| Compound | Space group | Case | Method | Remark | Average volume per atom [Å^3/atom] | experimental value |
|---|---|---|---|---|---|---|
| ZrO2 | Pca21 | +3% biaxial strain in the (100) plane | DFT (PBEsol) | - | 11.7 | unstrained ZrO2 (Pca21): volume 11.28 Å³/atom (diffraction) |
| InGaBSb₃ | P3m1 | - | PET-OMAD-S (machine-learned potential) | - | 26.5 | - |
| Al₂GeSiO₇ | Cm | +1% biaxial strain parallel to (001) | DFT (PBE) | - | 10.9 | - |
| Sn₃Ge₈C | Pm | - | GFN1-xTB (tight binding) | - | 22.9 | - |
| HfTi₂TaSi₄ | Pmmm | at a pressure of 8 GPa | r2SCAN meta-GGA | - | 14.8 | - |
| TiMoSe₄ | Pmma | - | PBE+D3(BJ) | - | 20.2 | - |
| antiperovskite Sc3InN | Pm-3m | -4.5% biaxial strain in the (001) plane | DFT (PBE) | - | 16.7 | unstrained Sc3InN (Pm-3m): volume 17.60 Å³/atom (diffraction) |
| SnGe₂CO₈ | Cmm2 | - | PET-MAD-S 1.6 (machine-learned potential) | doubtful: it relaxed to a cell whose proportions differ from the given one's by over 8% | 10.1 | - |